Within HSE, CoAu$_{2}$In$_{2}$ [P3m1] is found to have a theoretical E$_{gap}$ of 0.00 eV.

GdCuO2 [P63/mmc] (at 3 GPa) was studied in GGA-PBEsol, where its relative volume change equals -2.353 %.

Within GGA-PBEsol, TaAl$_{5}$ [P4/mmm] is found to have a volume per atom of 16.2 A^3/atom.

Within MS1, Nb$_{2}$CSb [R-3m] is found to have a volume per atom of 15.9 A^3/atom.

Within GGA-PBEsol, Li3NbSe3Te [R3m] is found to have a polycrystalline shear modulus in the Voigt-Reuss-Hill approximation of 4.70 GPa, an isotropic Young's modulus in the Voigt–Reuss–Hill (VRH) scheme of 12.09 GPa, an elastic stiffness coefficient c$_{11}$ of 16.63 GPa, an elastic stiffness coefficient c$_{12}$ of 5.12 GPa and an elastic stiffness coefficient c$_{13}$ of 7.55 GPa.

AlB$_{2}$PAs$_{2}$ [Imm2] was studied in r²SCAN, where its directionally averaged hole effective mass (harmonic mean) equals 0.258 m0.

Within GGA-PBEsol, InSnSb [F-43m] (constrained to the AgSnSb lattice) (remark: without LO-TO splitting) is found to have a top zone-centre optical mode of 150 cm^-1.

Within HSE, Ba$_{3}$SrAu$_{2}$O$_{4}$I$_{2}$ [Cm] is found to have a theoretical E$_{gap}$ of 3.43 eV.

Within PET-OMAD-S (machine-learned potential), NbZr$_{2}$CN$_{2}$ [I4mm] is found to have a polycrystalline shear modulus in the Voigt-Reuss-Hill approximation of 146.1 GPa, an isotropic Young's modulus in the Voigt–Reuss–Hill (VRH) scheme of 366.2 GPa, an elastic stiffness coefficient c$_{11}$ of 429.6 GPa, an elastic stiffness coefficient c$_{12}$ of 212.8 GPa, an elastic stiffness coefficient c$_{13}$ of 106.6 GPa and an elastic stiffness coefficient c$_{33}$ of 512.7 GPa.

Within GGA-PBEsol, θ-Al$_{2}$O$_{3}$ (-1% (001) biaxial strain) (remark: without LO-TO splitting) is found to have a top zone-centre optical mode of 819 cm^-1. When unstrained Al2O3 (corundum, R-3c) is measured, the highest zone-centre phonon is 751 cm⁻¹ (ceramic, Raman backscattering).

Within rVV10, Br$_{2}$ICl [C2/m] (+3% (001) biaxial strain, out-of-plane dimension fixed) (remark: doubtful: it relaxed to a cell whose proportions differ from the given one's by over 8%) is found to have a softest optical mode frequency at q = 0 (negative if unstable) of 23.52 cm^-1.

Within MACE-MPA-0 (machine-learned potential), Ni2Ag2SnSb [P4mm] is found to have a bulk elastic modulus of 99 GPa.